Task: estimate the B3LYP result for spinel cadmium iron oxide.
Answer: lattice parameter a 8.791 angstrom
In the lab, it shows a = 8.748 Å (spinel).

Task: estimate the LAK result for NaCl-type terbium(III) nitride.
Answer: elastic stiffness c33 322 GPa, elastic stiffness c44 126 GPa and elastic stiffness c66 126 GPa

Q: What does r2SCAN+D3 give for corundum-type Mg4Ta2O9?
A: The static εr is 11.6.
Experimentally, it has a static permittivity of 11.5 (powder, microwave dielectric measurement).

Task: estimate the vdW-DF3-opt2, Reuss's bound, as under hydrostatic pressure result for Rb2CuCl4 (rubidium tetrachlorocuprate(II)) (Cmce).
Answer: bulk elastic modulus 17 GPa

Q: What does r2SCAN+D4 give for L12 CrPt3?
A: The V/N is 14.7 Å3/atom.
In the lab, it shows a volume of 14.52 Å³/atom (diffraction).

Task: estimate the r2SCAN+D3 result for rock-salt ytterbium(II) sulfide (Fm-3m) (remark: the same as its TO mode, since it is a metal in this method).
Answer: LO phonon frequency at Γ 237 1/cm
When it is measured, the zone-centre LO phonon is 276 cm⁻¹ (77 K, IR).

Task: estimate the HSE06 result for Ba2SmInTe5 (Cmc21).
Answer: lattice parameter a 4.577 angstrom, unit cell dimension b 20.521 angstrom and length of lattice vector c 14.306 angstrom
In the lab, Ba2SmInTe5 (Cmc21) shows a = 4.535, b = 20.151, c = 14.086 Å (153 K, diffraction, on the paper's own axes).

Task: estimate the rev-vdW-DF2 result for L12 TaRh3 (Pm-3m).
Answer: E_f -0.62 eV/atom

Q: What does LAK give for tetradymite-type Sb2Te2Se?
A: The calculated bandgap is 0.44 eV.
In the lab, it shows a band gap of 0.34 eV (296 K, optical transmission).

Task: estimate the HSE06+D3 result for stannite CZGeSe.
Answer: calculated direct gap Eg^dir 1.02 eV
When Cu2ZnGeSe4 (I-4) is measured, the band gap is 1.38 eV (powder, diffuse reflectance).

Q: What does vdW-DF-cx give for KSb5S8 (Pc)?
A: The lattice parameter a is 8.148 angstrom, the unit cell dimension b is 19.316 angstrom, the length of lattice vector c is 11.873 angstrom and the β is 131.40 deg.

Q: What does HSEsol give for Ca3Al2Si3O12 (Ia-3d)?
A: The shear modulus of a randomly oriented polycrystal is 111 GPa, the Young's modulus (isotropic average) is 275 GPa, the orientation-averaged Poisson's ratio is 0.239, the elastic stiffness c11 is 334 GPa, the elastic stiffness c12 is 96.4 GPa and the elastic stiffness c13 is 96.4 GPa.
As measured, it has a shear modulus of 106.9 GPa (grossular garnet, 300 K), a Poisson's ratio of 0.237 (grossular garnet, 300 K, isotropic average from elastic moduli), a C11 of 322 GPa (295 K, Brillouin scattering) and a C12 of 91.2 GPa (grossular, garnet, single crystal, 298 K, 99 mol% grossular).

Task: estimate the RPBE result for farringtonite (magnesium orthophosphate).
Answer: lattice parameter a 5.160 angstrom, unit cell dimension b 8.473 angstrom, length of lattice vector c 9.062 angstrom and β 119.96 deg
Measurements on it find a = 5.077, b = 8.231, c = 8.833 Å (monoclinic alpha phase, powder XRD, on the paper's own axes).

Q: What does rVV10 give for zinc-blende AlAs (F-43m)?
A: The TO phonon wavenumber at the Brillouin zone centre is 341 1/cm.
Experiment gives it a zone-centre TO phonon of 363 cm⁻¹.

Q: What does PBE0 give for monoclinic HfO2 (P21/c) (on the r2SCAN structure)?
A: The calculated direct gap Eg^dir is 6.52 eV.
As measured, it has a smallest direct gap of 5.61 eV (monoclinic, powder, 300 K, diffuse reflectance).

Q: What does revPBE give for SmPO4 (P21/c)?
A: The lattice parameter a is 6.434 angstrom, the unit cell dimension b is 7.025 angstrom, the length of lattice vector c is 8.184 angstrom and the β is 125.37 deg.
In the lab, it shows b = 6.89 Å (powder X-ray diffraction, on the paper's own axes).

Q: What does optB88-vdW give for TlAsSe2 (P21/c)?
A: The calculated direct gap Eg^dir is 0.98 eV.

Q: What does revTPSS give for Mn2Al3Si3O11(OH)3 (P21/m)?
A: The calculated bandgap is 2.62 eV.

Q: What does r2SCAN+D3 give for vacancy-ordered double perovskite cesium hexabromotellurate(IV)?
A: The E_f is -1.25 eV/atom.

Task: estimate the HSEsol result for cubic strontium difluoride (Fm-3m) (remark: of the electrons alone, at long wavelengths).
Answer: refractive index (RI) 1.46 and birefringence 0.000
When SrF2 (Fm-3m) is measured, the refractive index is 1.44 (nominal over transparency range).

Task: estimate the PBEsol result for FeV2O4 (Fd-3m).
Answer: magnetization M 0.01 μ_B/atom
Experiment gives it a saturation moment per atom of 0.151 μB (spinel, 4 K).

Task: estimate the HSE06 result for Cu2SnS3 (Cc).
Answer: calculated direct gap Eg^dir 0.77 eV

Task: estimate the revTPSS result for CsCl-type TmCd (Pm-3m).
Answer: lattice parameter a 3.642 angstrom
Experiment gives it a = 3.645 Å (diffraction).

Q: What does MS2 give for rock-salt yttrium monosulphide (Fm-3m)?
A: The V/N is 20.9 Å3/atom.
When YS (Fm-3m) is measured, the volume is 20.65 Å³/atom (diffraction).

Task: estimate the RPBE result for rock-salt chromium(III) nitride (Fm-3m) (remark: in the listed cell's axes, as a mean over any domains of the calculated Pmmn structure).
Answer: elastic stiffness c11 498 GPa, elastic stiffness c12 100 GPa, elastic stiffness c13 100 GPa, elastic stiffness c33 498 GPa, elastic stiffness c44 126 GPa and elastic stiffness c66 126 GPa
Experimentally, CrN (Fm-3m) has a C11 of 540 GPa (film, X-ray diffraction strain analysis of a polycrystalline coating).

Task: estimate the BEEF-vdW result for Ba2YGaTe5 (Cmc21).
Answer: lattice parameter a 4.534 angstrom, unit cell dimension b 20.666 angstrom and length of lattice vector c 14.338 angstrom
Experiment gives it a = 4.441, b = 20.035, c = 14.053 Å (153 K, diffraction, on the paper's own axes).

Task: estimate the MS2 result for URu2Si2 (I4/mmm).
Answer: lattice parameter a 4.124 angstrom and length of lattice vector c 9.458 angstrom
In the lab, it shows a = 4.13, c = 9.6 Å (diffraction).

Task: estimate the PBEsol, harmonic, on the crystal relaxed again in that result for NiWO4 (P2/c) (remark: without LO-TO splitting).
Answer: highest phonon wavenumber at q = 0 (without LO–TO splitting) 823 1/cm
Measurements on NiWO4 (P2/c) find a highest zone-centre phonon of 892 cm⁻¹ (monoclinic wolframite, single crystal, 300 K, polarized Raman scattering).

Q: What does PBEsol give for K2Mn(SO4)2·2H2O (P-1)?
A: The E_f is -1.55 eV/atom.
Experiment gives K2Mn(SO4)2(H2O)2 (phase not stated) a formation enthalpy of -743.7 kcal/mol (298 K).

Q: What does r2SCAN give for Pb3Bi2S6 (Cmcm)?
A: The cohesive energy E_coh is 3.34 eV/atom.

Task: estimate the MS2 result for Ca12Al14O33 (dodecacalcium hepta-aluminate) (I-4).
Answer: lattice parameter a 11.998 angstrom and length of lattice vector c 11.902 angstrom

Q: What does MS2 give for BGO (bismuth orthogermanate)?
A: The calculated direct gap Eg^dir is 3.80 eV.
As measured, it has a band gap of 4.1 eV (eulytite, 298 K, approximate).